SevenNet-0 (machine-learned potential) run on Sc2H3P3O9 in No. 176 finished: volume = 14.5 Å³ per atom [observed: volume 13.52 Å³/atom (293 K, diffraction)]
PBE run on magnesium metasilicate in No. 161, uniaxially strained by -1.5% along [0001] finished: volume = 8.5 Å³ per atom [observed: unstrained MgSiO3 (Pbca): volume 10.42 Å³/atom (diffraction)]
PET-OMat-S (machine-learned potential) run on C15 CaIr2 finished: volume = 18.1 Å³ per atom
PBE run on ordered GaTe0.5S0.5 in No. 123 finished: volume = 22.6 Å³ per atom
PW91 run on L10 PdZn in No. 123, uniaxially strained by -1% along [100] finished: volume = 14.2 Å³ per atom [observed: unstrained PdZn (P4/mmm): volume 14.06 Å³/atom (diffraction)]
r2SCAN run on aluminum nitride in No. 225, -1.5% isotropic strain within the (110) plane finished: volume = 8.1 Å³ per atom [observed: unstrained AlN (P63mc): volume 10.43 Å³/atom (diffraction)]
PBE run on ordered ZnSe0.5Te0.5 in No. 166 finished: volume = 21.9 Å³ per atom
PBEsol run on CuIn2SnO6 in No. 187, pressurized to 5 GPa finished: volume = 12.2 Å³ per atom
PET-MAD-S 1.6+D3(BJ) (machine-learned potential) run on indium monosulfide in No. 194 finished: volume = 26.3 Å³ per atom [observed: InS (Pnnm): volume 23.29 Å³/atom (diffraction)]
r2SCAN run on thortveitite-type magnesium pyroarsenate finished: volume = 11.8 Å³ per atom [observed: volume 11.77 Å³/atom (diffraction)]
PET-OMat-S (machine-learned potential) run on MnFeCo2 in No. 99, uniaxially strained by +1% along [100] finished: volume = 11.0 Å³ per atom
PET-MAD-S 1.6 (machine-learned potential) run on ZrSiC2 in No. 186 finished: volume = 13.5 Å³ per atom